Calculated properties

PBE run on w-boron nitride in P6_3mc, +2% biaxial strain in the (0001) plane finished: a = 2.603 Å, cell length c = 4.211 Å, crystal density = 3.334 g cm⁻³, mean nearest-neighbour distance = 1.579 Å, minimum first-shell coordination distance d_min of N = 1.579 Å, first-shell N bond distance (max.) = 1.593 Å [measured: unstrained BN (wurtzite, P63mc): a = 2.553, c = 4.228 Å (XRD), density 3.48 g/cm³ (300 K)]
r2SCAN run on HfZrTi2O8 in P2 finished: a = 4.778 Å, b = 5.637 Å, cell length c = 5.037 Å, crystal density = 6.040 g cm⁻³, mean nearest-neighbour distance = 1.917 Å, interaxial angle β in the conventional cell = 90.27 deg
r2SCAN run on InAlP2 in R3m, +2.4% uniaxial strain along [11-20] finished: a = 4.020 Å, cell length c = 39.35 Å, crystal density = 3.628 g cm⁻³, mean nearest-neighbour distance = 2.429 Å, minimum first-shell coordination distance d_min of Al = 2.357 Å, first-shell Al bond distance (max.) = 2.455 Å
PBE run on inverse Heusler Mn2CoSi (remark: doubtful) finished: a = 5.617 Å, crystal density = 7.378 g cm⁻³, mean nearest-neighbour distance = 2.432 Å
PBEsol run on PtPdSe4 in P2_1/c, +0.8% uniaxial strain along [001] finished: a = 7.724 Å, b = 5.732 Å, cell length c = 5.911 Å, crystal density = 7.836 g cm⁻³, mean nearest-neighbour distance = 2.426 Å, minimum first-shell coordination distance d_min of Se = 2.402 Å
PBEsol run on IrCu7 in P4/mmm, +1.5% uniaxial strain along [110] finished: a = 3.662 Å, cell length c = 7.092 Å, crystal density = 11.12 g cm⁻³, mean nearest-neighbour distance = 2.531 Å, minimum first-shell coordination distance d_min of Ir = 2.574 Å, first-shell Ir bond distance (max.) = 2.605 Å
PBEsol run on Al4PSb2As in Pmm2 finished: a = 4.148 Å, b = 8.303 Å, cell length c = 5.870 Å, crystal density = 3.757 g cm⁻³, mean nearest-neighbour distance = 2.488 Å, minimum first-shell coordination distance d_min of Al = 2.415 Å
PBE run on Ta3Ru2Rh2Co5 in Pmm2, +3% biaxial strain in the (001) plane finished: a = 3.877 Å, b = 3.883 Å, cell length c = 10.89 Å, crystal density = 12.61 g cm⁻³, mean nearest-neighbour distance = 2.644 Å, minimum first-shell coordination distance d_min of Rh = 2.647 Å
PBE+D3(BJ) run on WVS4 in P-6m2, +1% biaxial strain in the (0001) plane finished: a = 3.180 Å, cell length c = 11.82 Å, crystal density = 5.823 g cm⁻³, mean nearest-neighbour distance = 2.382 Å, minimum first-shell coordination distance d_min of S = 2.352 Å, first-shell S bond distance (max.) = 2.411 Å
r2SCAN+D3(BJ) run on MoSeTe in P-6m2 finished: a = 3.413 Å, cell length c = 13.57 Å, crystal density = 7.339 g cm⁻³, mean nearest-neighbour distance = 2.624 Å, minimum first-shell coordination distance d_min of Te = 2.697 Å, first-shell Te bond distance (max.) = 2.697 Å
PBE run on InGa5N6 in R3 finished: a = 5.682 Å, cell length c = 15.99 Å, crystal density = 6.100 g cm⁻³, mean nearest-neighbour distance = 1.984 Å
PBE run on Ru4Ge3Si in R3, -1.5% biaxial strain in the (0001) plane finished: a = 6.795 Å, cell length c = 8.408 Å, crystal density = 9.634 g cm⁻³, mean nearest-neighbour distance = 2.443 Å, minimum first-shell coordination distance d_min of Si = 2.440 Å, first-shell Si bond distance (max.) = 2.451 Å
PBE+D3(BJ) run on W3MoSe8 in P-6m2, at 2 GPa finished: a = 3.258 Å, cell length c = 25.02 Å, crystal density = 9.235 g cm⁻³, mean nearest-neighbour distance = 2.526 Å, minimum first-shell coordination distance d_min of W = 2.528 Å, first-shell W bond distance (max.) = 2.529 Å
LDA run on In3P2As in P3m1, +1% biaxial strain in the (0001) plane finished: a = 4.195 Å, cell length c = 20.39 Å, crystal density = 5.144 g cm⁻³, mean nearest-neighbour distance = 2.549 Å, minimum first-shell coordination distance d_min of In = 2.531 Å, first-shell In bond distance (max.) = 2.614 Å
PBE run on Ge5SiN8 in Pm, +1.5% uniaxial strain along [010] finished: a = 8.008 Å, b = 3.125 Å, cell length c = 8.026 Å, crystal density = 4.799 g cm⁻³, mean nearest-neighbour distance = 1.825 Å, minimum first-shell coordination distance d_min of Si = 1.746 Å
r2SCAN run on CuBiTe2 in R-3m, at 6 GPa finished: a = 4.101 Å, cell length c = 20.33 Å, crystal density = 8.876 g cm⁻³, mean nearest-neighbour distance = 2.838 Å, minimum first-shell coordination distance d_min of Bi = 3.087 Å, first-shell Bi bond distance (max.) = 3.087 Å
PBE run on YCI, two-dimensional structure, +2% uniaxial strain along a shortest lattice vector finished: a = 3.989 Å, b = 7.308 Å, mean nearest-neighbour distance = 2.262 Å, distance between the outermost atomic planes = 6.911 Å, minimum first-shell coordination distance d_min of C = 1.326 Å, first-shell C bond distance (max.) = 1.326 Å
r2SCAN run on CaGa2 in P6_3/mmc finished: a = 4.443 Å, cell length c = 7.366 Å, crystal density = 4.735 g cm⁻³, mean nearest-neighbour distance = 2.757 Å, minimum first-shell coordination distance d_min of Ga = 2.644 Å, first-shell Ga bond distance (max.) = 3.354 Å [measured: a = 4.471, c = 7.392 Å (Guinier powder XRD)]
PBEsol run on CdMg2ZnO4 in Amm2 finished: a = 3.331 Å, b = 7.887 Å, cell length c = 8.210 Å, crystal density = 4.472 g cm⁻³, mean nearest-neighbour distance = 1.986 Å, minimum first-shell coordination distance d_min of Zn = 1.991 Å
PBE run on FeNi2TeO6 in R3, -2% biaxial strain in the (0001) plane (remark: not the ground state) finished: a = 5.124 Å, cell length c = 14.21 Å, crystal density = 6.117 g cm⁻³, mean nearest-neighbour distance = 1.991 Å, minimum first-shell coordination distance d_min of Fe = 1.961 Å, first-shell Fe bond distance (max.) = 2.216 Å
PBEsol run on Ba5Bi3 in P63/mcm, -1% uniaxial strain along [1-100] finished: a = 10.10 Å, cell length c = 7.807 Å, crystal density = 6.283 g cm⁻³, mean nearest-neighbour distance = 3.526 Å, minimum first-shell coordination distance d_min of Bi = 3.466 Å, first-shell Bi bond distance (max.) = 4.504 Å [measured: unstrained Ba5Bi3 (Mn5Si3 type, P63/mcm): a = 10.13, c = 7.79 Å (X-ray diffraction), density 6.31 g/cm³ (X-ray diffraction)]
PBE run on HfZr4C2N3 in R-3m, +2.4% uniaxial strain along [0001] finished: a = 3.260 Å, cell length c = 41.08 Å, crystal density = 8.027 g cm⁻³, mean nearest-neighbour distance = 2.303 Å, minimum first-shell coordination distance d_min of C = 2.312 Å, first-shell C bond distance (max.) = 2.314 Å
PBEsol run on CuAl7 in C2/m, at 6 GPa finished: a = 9.505 Å, b = 5.504 Å, cell length c = 4.726 Å, crystal density = 3.594 g cm⁻³, mean nearest-neighbour distance = 2.703 Å, minimum first-shell coordination distance d_min of Cu = 2.685 Å
PBE+D3(BJ) run on NbWS3Se in P3m1, +2.4% biaxial strain in the (0001) plane finished: a = 3.335 Å, cell length c = 12.03 Å, crystal density = 6.479 g cm⁻³, mean nearest-neighbour distance = 2.473 Å, minimum first-shell coordination distance d_min of Se = 2.556 Å, first-shell Se bond distance (max.) = 2.556 Å
PBEsol run on KLaZr2O6 in P4/mmm, at 5 GPa finished: a = 4.051 Å, cell length c = 8.244 Å, crystal density = 5.603 g cm⁻³, mean nearest-neighbour distance = 2.195 Å, minimum first-shell coordination distance d_min of Zr = 2.041 Å, first-shell Zr bond distance (max.) = 2.081 Å
PBEsol run on Co5Ge2Si3 in P4/mmm, at 2 GPa finished: a = 2.741 Å, cell length c = 14.56 Å, crystal density = 7.956 g cm⁻³, mean nearest-neighbour distance = 2.390 Å, minimum first-shell coordination distance d_min of Co = 2.335 Å, first-shell Co bond distance (max.) = 2.741 Å
r2SCAN run on W2MoGe3Si3 in I4mm, -1% biaxial strain in the (001) plane finished: a = 3.234 Å, cell length c = 24.11 Å, crystal density = 10.09 g cm⁻³, mean nearest-neighbour distance = 2.612 Å, minimum first-shell coordination distance d_min of W = 2.601 Å, first-shell W bond distance (max.) = 2.825 Å
r2SCAN run on Cd4P6ICl in C2 finished: a = 8.196 Å, b = 9.231 Å, cell length c = 7.572 Å, crystal density = 4.696 g cm⁻³, mean nearest-neighbour distance = 2.432 Å, interaxial angle β in the conventional cell = 99.95 deg
PBE run on rutile niobium(IV) oxide in P4_2/mnm finished: a = 4.964 Å, cell length c = 2.917 Å, crystal density = 5.770 g cm⁻³, mean nearest-neighbour distance = 2.031 Å [measured: a = 4.84 Å (rutile), density 5.9 g/cm³ (rutile type)]
PBEsol run on CaMnSSe in Cm, +1.6% uniaxial strain along [100] finished: a = 6.876 Å, b = 3.862 Å, cell length c = 6.653 Å, crystal density = 4.133 g cm⁻³, mean nearest-neighbour distance = 2.657 Å, minimum first-shell coordination distance d_min of Se = 2.670 Å
PBEsol run on Hf2TiVO8 in Pm, +2.25% biaxial strain in the (010) plane finished: a = 6.315 Å, b = 3.774 Å, cell length c = 9.447 Å, crystal density = 4.308 g cm⁻³, mean nearest-neighbour distance = 1.887 Å, minimum first-shell coordination distance d_min of Hf = 1.929 Å
PBE run on CdMnTe2 in I-42d finished: a = 6.465 Å, cell length c = 12.85 Å, crystal density = 5.228 g cm⁻³, mean nearest-neighbour distance = 2.757 Å